Simulation summary

compound & space group & case & method & remark & result & measured \\
\hline
Al2Ca2O5 & Ima2, orthorhombic & substitutional silver impurity at the aluminum site (Ag_Al) (6-fold site), with 25% silver & vdW-DF2 & - & calculated largest spacing between adjacent energy levels near the Fermi level 2.386 eV; calculated occupied-unoccupied gap 0.904 eV & - \\
As2AuCs3K2 & R-3m, rhombohedral & - & DFT-HSE06 & - & calculated largest spacing between adjacent energy levels near the Fermi level 1.478 eV; calculated occupied-unoccupied gap 1.478 eV & - \\
HgSSe2Zn2 & Pm, monoclinic & - & DFT-HSE06 & - & calculated largest spacing between adjacent energy levels near the Fermi level 1.295 eV; calculated occupied-unoccupied gap 1.295 eV & - \\
Cr3MgS8V & R3m, rhombohedral & substitutional lead impurity at the chromium site (Pb_Cr), on 1 of 6 sublattice sites & DFT-HSE06 & - & calculated largest spacing between adjacent energy levels near the Fermi level 0.262 eV; calculated occupied-unoccupied gap 0.262 eV; net μ_spin per cell 16 μ_B; largest local spin magnetic moment μ_spin 3.058 μ_B & - \\
ordered Sc0.125In0.375Al0.5N & P3m1, trigonal & - & DFT-HSE06 & - & calculated largest spacing between adjacent energy levels near the Fermi level 1.897 eV; calculated occupied-unoccupied gap 1.897 eV & - \\
ordered Mg0.25Hg0.75Te & Pmn21, orthorhombic & neutral vacant tellurium site (Vac_Te) (site 3 of 3), 32 atoms/cell & DFT-HSE06 & - & calculated largest spacing between adjacent energy levels near the Fermi level 1.279 eV; calculated occupied-unoccupied gap 1.279 eV & - \\
ilmenite O3SnZn & - & substitutional cadmium impurity at the tin site (Cd_Sn), with 12.5% cadmium & r2SCANh & - & calculated largest spacing between adjacent energy levels near the Fermi level 1.892 eV; calculated occupied-unoccupied gap 1.077 eV; net μ_spin per cell 2 μ_B; largest local spin magnetic moment μ_spin 0.260 μ_B & undoped O3SnZn (R-3): optical gap 3.7 eV (at an unstated temperature, by optical absorption) \\
β-B4O7Zn & - & substitutional germanium impurity at the boron site (Ge_B) (site 1 of 2), on 1 of 16 sublattice sites & DFT-HSE06 & - & calculated largest spacing between adjacent energy levels near the Fermi level 3.546 eV; calculated occupied-unoccupied gap 2.012 eV; net μ_spin per cell 1 μ_B; largest local spin magnetic moment μ_spin 0.381 μ_B & - \\
double perovskite Ba2MgO6U & - & substitutional potassium impurity at the barium site (K_Ba), on 1 of 8 sublattice sites & DFT-PBEsol & - & calculated largest spacing between adjacent energy levels near the Fermi level 2.130 eV; calculated occupied-unoccupied gap 0.000 eV & - \\
Hf2S2Se4Zr & - & freestanding sheet & HISS & - & calculated largest spacing between adjacent energy levels near the Fermi level 1.853 eV; calculated occupied-unoccupied gap 1.853 eV & - \\
Mg4CdZnSe6 & P2/m & - & DFT-HSE06 & - & calculated largest spacing between adjacent energy levels near the Fermi level 1.505 eV; calculated occupied-unoccupied gap 1.505 eV & - \\
ilmenite-type CaO3Sn & - & - & r2SCAN0 & - & calculated largest spacing between adjacent energy levels near the Fermi level 6.158 eV; calculated occupied-unoccupied gap 6.158 eV & band gap 4.4 eV (powder, optical absorption) \\
ordered In0.5Al0.5P & Cm, monoclinic & - & GW (G0W0@r2SCAN) & - & calculated largest spacing between adjacent energy levels near the Fermi level 2.143 eV; calculated occupied-unoccupied gap 2.143 eV & In0.5Al0.5P (zincblende random alloy, F-43m): smallest direct gap 2.6 eV (film, low-temperature optical absorption) \\
As4BGa3 & P1, triclinic & substitutional silicon impurity at the boron site (Si_B), on 1 of 4 sublattice sites & DFT (LDA) & - & calculated largest spacing between adjacent energy levels near the Fermi level 0.244 eV; calculated occupied-unoccupied gap 0.000 eV & - \\
K2HfH6 & P-62m & Rb substituting for K, 25% Rb & DFT-r2SCAN & - & calculated largest spacing between adjacent energy levels near the Fermi level 4.170 eV; calculated occupied-unoccupied gap 4.170 eV & - \\
BIn3N4 & P63mc, hexagonal & - & PBEsol+D3(BJ) & - & calculated largest spacing between adjacent energy levels near the Fermi level 0.235 eV; calculated occupied-unoccupied gap 0.235 eV & - \\
HC2N3 & Cmc21, orthorhombic & - & DFT-HSE06 & - & calculated largest spacing between adjacent energy levels near the Fermi level 6.106 eV; calculated occupied-unoccupied gap 6.106 eV & - \\
ordered Ge0.5625Si0.4375 & Cm, monoclinic & - & DFT-HSE06 & - & calculated largest spacing between adjacent energy levels near the Fermi level 1.029 eV; calculated occupied-unoccupied gap 1.029 eV & - \\
F2NP & Cmc21, orthorhombic & - & CAM-B3LYP & - & calculated largest spacing between adjacent energy levels near the Fermi level 10.45 eV; calculated occupied-unoccupied gap 10.45 eV & - \\
BeHg6Te7 & R3, rhombohedral & - & HSE12 & - & calculated largest spacing between adjacent energy levels near the Fermi level 0.823 eV; calculated occupied-unoccupied gap 0.823 eV & - \\
wolframite-type GaO4Ta & - & substitutional sodium impurity at the gallium site (Na_Ga), on 1 of 4 sublattice sites & CAM-B3LYP & - & calculated largest spacing between adjacent energy levels near the Fermi level 3.649 eV; calculated occupied-unoccupied gap 2.463 eV; net μ_spin per cell 2 μ_B; largest local spin magnetic moment μ_spin 0.496 μ_B & undoped GaO4Ta (P2/c): band gap 4.61 eV (powder, diffuse reflectance) \\
BrHIK & Pm, monoclinic & substitutional chlorine impurity at the iodine site (Cl_I), on 1 of 8 sublattice sites & DD-RSH-CAM+SOC & - & calculated largest spacing between adjacent energy levels near the Fermi level 6.463 eV; calculated occupied-unoccupied gap 6.463 eV & - \\
Ge6SSe3Te2 & P1, triclinic & - & DFT-HSE06 & - & calculated largest spacing between adjacent energy levels near the Fermi level 0.805 eV; calculated occupied-unoccupied gap 0.805 eV & - \\
CdHg5S6 & P1, triclinic & - & r2SCAN+D4 & - & calculated largest spacing between adjacent energy levels near the Fermi level 1.569 eV; calculated occupied-unoccupied gap 1.569 eV & - \\
CsKAgSb & P21/m & neutral Sb interstitial, 32-atom cell & DFT-HSE06 & - & calculated largest spacing between adjacent energy levels near the Fermi level 0.620 eV; net μ_spin per cell 1 μ_B; largest local spin magnetic moment μ_spin 0.222 μ_B & - \\
LaSF & P-6m2 & Se substituting for F, 1 in 18 & RS-DDH & doubtful: the cells may be in different spin or electronic states, so their differences needn't come from the stated change & calculated largest spacing between adjacent energy levels near the Fermi level 1.113 eV & undoped LaSF (tetragonal, PbFCl type, P4/nmm): optical gap 3.0 eV (diffuse reflectance) \\
AgO6V2 & P-1, triclinic & neutral vanadium on the silver site, 36 atoms/cell & MS1 & - & calculated largest spacing between adjacent energy levels near the Fermi level 0.656 eV; calculated occupied-unoccupied gap 0.217 eV & - \\
LaY2Sc3O9 & P1 & - & DFT-HSE06 & - & calculated largest spacing between adjacent energy levels near the Fermi level 4.907 eV; calculated occupied-unoccupied gap 4.907 eV & - \\
As3Ga6NP2 & C2, monoclinic & neutral hydrogen interstitial (H_i), 36 atoms/cell & DFT-HSE06 & - & calculated largest spacing between adjacent energy levels near the Fermi level 1.214 eV; calculated occupied-unoccupied gap 0.000 eV & - \\
BaCu2O2 & I41/amd, tetragonal & substitutional cobalt impurity at the copper site (Co_Cu), on 1 of 12 sublattice sites & CAM-B3LYP & - & calculated largest spacing between adjacent energy levels near the Fermi level 4.772 eV; calculated occupied-unoccupied gap 4.772 eV; net μ_spin per cell 2 μ_B; largest local spin magnetic moment μ_spin 1.861 μ_B & - \\
ordered K0.5Li0.5Br & Cmcm, orthorhombic & neutral vacant bromine site (Vac_Br) (4-fold site), 32 atoms/cell & DFT-HSE06 & doubtful: a hybrid seldom loses a moment, so this one has probably kept a false state from its start & calculated largest spacing between adjacent energy levels near the Fermi level 4.340 eV; calculated occupied-unoccupied gap 0.000 eV; net μ_spin per cell 0.000 μ_B; largest local spin magnetic moment μ_spin 0.000 μ_B & - \\
Cl2IK & R-3m, rhombohedral & neutral iodine on the chlorine site (I_Cl), 28 atoms/cell & DFT-HSE06 & - & calculated largest spacing between adjacent energy levels near the Fermi level 3.140 eV; calculated occupied-unoccupied gap 3.140 eV & - \\